Formula & Symmetry & Case & Functional & Remark & Result & observed \\
\hline
hcp Al & P6$_{3}$/mmc & - & PET-OMAD-S (machine-learned potential) & - & mean atomic volume 16.3 Å^3/atom & Al (Fm-3m): volume = 16.60 Å³/atom (diffraction) \\
Be3Cu & C2/m & -3% biaxial strain in the (010) plane & LDA & - & a-axis length 7.617 angstrom; b-axis lattice constant 2.786 angstrom; cell length c 6.895 angstrom; mass density 4.546 g/cm³; ⟨d$_{NN}$⟩ 2.189 angstrom; shortest Cu–neighbor distance in the first coordination shell 2.227 angstrom & - \\
Zr$_{2}$TiSnS$_{8}$ & C2/m & - & PBE & - & E$_{form}$ -1.14 eV per atom & - \\
Co$_{2}$HfSi$_{2}$ & I4/mmm & -1.2% biaxial strain in the (001) plane & PBEsol & - & mean atomic volume 12.8 Å^3/atom & - \\
Hf3ZrO8 & P-42m & -1% uniaxial strain along [001] & PBE & - & mean atomic volume 11.2 Å^3/atom & - \\
WRuO$_{4}$ & P$\bar{4}$2$_{1}$m & - & r2SCAN & - & E$_{form}$ -1.77 eV per atom & - \\
cubic SrTiO3 & Pm-3m & started as Pm-3m & LDA & - & a-axis length 3.862 angstrom; mass density 5.291 g/cm³; ⟨d$_{NN}$⟩ 2.091 angstrom; shortest Ti–X distance (X any atom) 1.931 angstrom & a = 3.904 Å (cubic perovskite, 300 K, X-ray diffraction), density = 5.12 g/cm³ (293 K) \\
CoNi4Al5 & P4/mmm & -1% uniaxial strain along [100] & PBE & - & mean density of states in a window of roughly ±0.2 eV centred on E$_{F}$ 0.471 states/eV per atom & - \\
La$_{2}$AlRuO$_{6}$ & R$\bar{3}$ & - & PBE & - & E$_{form}$ -2.70 eV per atom & - \\
WMoSe$_{2}$Te$_{2}$ & P$\bar{6}$m2 & - & MACE-MPA-0+D3(BJ) (machine-learned potential) & - & elastic constant C$_{44}$ 18.80 GPa; Hill-averaged Poisson ratio 0.270 & - \\
BiSbSeTe$_{2}$ & Cm & -1.6% uniaxial strain along [100] & r²SCAN+D3(BJ) & - & theoretical energy gap 0.35 eV & - \\
zinc blende GaN & - & - & PBE+D3(BJ) & - & mean atomic volume 11.9 Å^3/atom & GaN (P63mc): volume = 11.52 Å³/atom (diffraction) \\
Mo$_{2}$Nb$_{2}$CN$_{3}$ & I4/mmm & at 10 GPa & r2SCAN & - & mean atomic volume 10.2 Å^3/atom & - \\
ordered Mo$_{0.25}$W$_{0.75}$S$_{2}$ & Imm2 & -2% biaxial strain in the (010) plane & LDA & - & mean atomic volume 16.3 Å^3/atom & - \\
wurtzite InP & - & +3% uniaxial strain along [0001] & Vashishta (force field) & - & mean atomic volume 26.2 Å^3/atom & unstrained InP (F-43m): volume = 25.27 Å³/atom (diffraction) \\
ZrSe$_{2}$ & - & freestanding sheet, on the lattice of ZrS2 & LDA & - & ⟨d$_{NN}$⟩ 2.634 angstrom; vertical height h between the lowest and highest atoms 3.235 angstrom; mean distance between the selenium site and the 3 closest atoms 2.634 angstrom & - \\
CrCuO2 & R-3m & at 10 GPa & PBEsol & - & theoretical energy gap 0.64 eV & CrCuO2 (R-3m) at ambient pressure: band gap = 3.2 eV \\
L12 PdAu$_{3}$ & Pm$\bar{3}$m & - & PBE & - & incompressibility 143 GPa & - \\
PtPdSe$_{2}$S$_{2}$ & P2$_{1}$/c & +1.6% biaxial strain in the (001) plane & PBEsol & - & a-axis length 5.760 angstrom; b-axis lattice constant 8.126 angstrom; cell length c 5.511 angstrom; mass density 6.741 g/cm³; ⟨d$_{NN}$⟩ 2.292 angstrom; shortest Pd–neighbor distance in the first coordination shell 2.349 angstrom & - \\
Ti$_{3}$Co$_{3}$Ge$_{2}$Si & P$\bar{6}$2m & +1% biaxial strain in the (0001) plane & PBEsol & - & magnetization M 0.09 μB/atom & - \\
CsVF6 & P42/mcm & - & PBE+U & - & magnetization M 0.00 μB/atom & - \\
Tl2Ga2SeTe3 & Cmmm & - & PET-OMAD-S (machine-learned potential) & - & transverse acoustic velocity v$_{T}$ in polycrystalline form 1.377 km/s; Θ$_{D}$ (elastic) 149.6 K & - \\
ordered Si$_{0.625}$Ge$_{0.375}$ & P$\bar{4}$3m & -0.75% uniaxial strain along [110] & SevenNet-0 (machine-learned potential) & - & mean atomic volume 21.4 Å^3/atom & - \\
ScIn$_{3}$O$_{6}$ & R3 & +2% uniaxial strain along [11-20], other dimensions held & LDA & doubtful & directionally averaged hole effective mass (harmonic mean) 1.924 m0; energy relative to the unstrained structure 4.198 meV per atom & - \\